{"compound": "CsClF", "space_group": "I4/mmm", "method": "HSE06", "E_form [eV/atom]": -1.9}
{"compound": "gallium chloride GaCl3", "space_group": "R-3, #148", "system": "3 GPa", "method": "r2SCAN+D3(BJ)", "lattice parameter a [Å]": 5.882, "c-axis lattice parameter [Å]": 16.54, "density [g/cm³]": 3.539, "average distance from each atom to its closest neighbor [Å]": 2.345, "mean bond length between the Ga site and its 6 nearest neighbours [Å]": 2.346, "experimental value": "GaCl3 (triclinic, P-1) at ambient pressure: density = 2.47 g/cm³"}
{"compound": "PtPd2 intermetallic", "space_group": "I4/mmm, #139", "method": "PET-OMAD-S (machine-learned potential)", "arithmetic mean of the Voigt and Reuss shear moduli [GPa]": 48.24, "E_Hill [GPa]": 135.1, "C11 [GPa]": 320.0, "C12 [GPa]": 154.8, "C13 [GPa]": 204.0, "C33 [GPa]": 259.1}
{"compound": "Zn5S4Te", "space_group": "R3m, #160", "method": "SevenNet-0+D3(BJ) (machine-learned potential)", "remark": "without LO-TO splitting", "highest Γ-point phonon frequency [cm⁻¹]": 299}
{"compound": "cadmium zinc telluride Cd4ZnTe5", "space_group": "I-4m2, #119", "method": "PBEsol", "harmonic average of the effective mass of holes over crystal directions [m0]": 0.148, "arithmetic mean of the Voigt and Reuss shear moduli [GPa]": 15.50, "E_Hill [GPa]": 41.50, "C11 [GPa]": 67.54, "C12 [GPa]": 24.38}
{"compound": "barium cadmium gold germanide Ba2Cd3AuGe4", "space_group": "C222, #21", "method": "PBEsol", "lowest ω_opt(Γ) (< 0 if imaginary) [cm⁻¹]": 21.27}
{"compound": "scandium tin nitride Sc2SnN", "space_group": "Immm, #71", "method": "PET-OMAD-S (machine-learned potential)", "remark": "doubtful: it relaxed to a cell whose proportions differ from the given one's by over 8%", "lowest ω_opt(Γ) (< 0 if imaginary) [cm⁻¹]": -48.28}
{"compound": "W2IrNiCu2Al2", "space_group": "P-4m2, #115", "method": "r²SCAN", "E_form [eV/atom]": 0.0}
{"compound": "magnesium cadmium gallium oxide MgCdGa4O8", "space_group": "F-43m, #216", "method": "r²SCAN", "electron band mass [m0]": 0.27}
{"compound": "Mg5STe4", "space_group": "R3m, #160", "method": "PBEsol", "E_form [eV/atom]": -0.9}
{"compound": "C", "space_group": "Fd-3m, #227", "system": "-1.2% (110) biaxial strain", "method": "r²SCAN", "volume [Å³ per atom]": 6, "experimental value": "unstrained C (Fd-3m): volume = 5.67 Å³/atom (303 K, diffraction)"}
{"compound": "Zn3STe2", "space_group": "Imm2, #44", "method": "HSE06", "theoretical band gap [eV]": 2.0}
{"compound": "Sr2LaYAg2Se6", "space_group": "Cm, #8", "method": "HISS+SOC", "theoretical band gap [eV]": 1.8}
{"compound": "tantalum tungsten molybdenum carbide Ta2WMoC2", "space_group": "Pm, #6", "method": "PBEsol", "longitudinal acoustic velocity (polycrystalline average) [km s⁻¹]": 5.965, "shear sound speed (polycrystalline) [km s⁻¹]": 3.387, "Θ_D (elastic) [K]": 477.9}
{"compound": "strontium iridium oxide Sr2IrO3", "space_group": "Immm, #71", "method": "r²SCAN", "remark": "without LO-TO splitting", "highest Γ-point phonon frequency [cm⁻¹]": 791}
{"compound": "rubidium sodium technetium oxide Rb2NaTcO4", "space_group": "I-4, #82", "method": "PBEsol", "arithmetic mean of the Voigt and Reuss shear moduli [GPa]": 16.85, "E_Hill [GPa]": 43.71, "C11 [GPa]": 84.20, "C12 [GPa]": 25.29, "C13 [GPa]": 24.46}
{"compound": "Sb2Se2Te", "space_group": "R3m", "system": "+2.4% uniaxial strain along [1-100]", "method": "rVV10", "remark": "without LO-TO splitting", "highest Γ-point phonon frequency [cm⁻¹]": 174}
{"compound": "magnesium zinc iodide Mg2ZnI6", "space_group": "C2/m, #12", "system": "at the lattice parameters of Mg2CdI6", "method": "rVV10", "lowest ω_opt(Γ) (< 0 if imaginary) [cm⁻¹]": 30.28}
{"compound": "MgCN2", "space_group": "R-3m, #166", "system": "+0.5% (11-20) biaxial strain", "method": "HSE12s", "theoretical band gap [eV]": 5.2}
{"compound": "wurtsalt ZnZrN2", "space_group": "P3m1", "method": "HSE06", "theoretical band gap [eV]": 3.1}
{"compound": "Pb4F4I3Br", "space_group": "I4mm", "method": "rVV10", "harmonic average of the effective mass of holes over crystal directions [m0]": 0.792, "arithmetic mean of the Voigt and Reuss shear moduli [GPa]": 13.13, "E_Hill [GPa]": 34.05, "VRH Poisson's ratio": 0.296}
{"compound": "In2AlBSb4", "space_group": "P-42m, #111", "method": "PET-MAD-S 1.6 (machine-learned potential)", "C44 [GPa]": 36.50, "highest zone-center phonon frequency of the computed cell [cm⁻¹]": 449.7, "VRH Poisson's ratio": 0.275, "theoretical Vickers hardness (H_v, empirical model) [GPa]": 4.379, "longitudinal acoustic velocity (polycrystalline average) [km s⁻¹]": 4.132, "shear sound speed (polycrystalline) [km s⁻¹]": 2.300}
{"compound": "Ti3MoIr2 intermetallic", "space_group": "Cmmm, #65", "system": "-0.5% (001) biaxial strain", "method": "HISS", "theoretical band gap [eV]": 0.0}
{"compound": "AsB3O6", "space_group": "C2", "method": "revTPSS", "theoretical band gap [eV]": 4.8}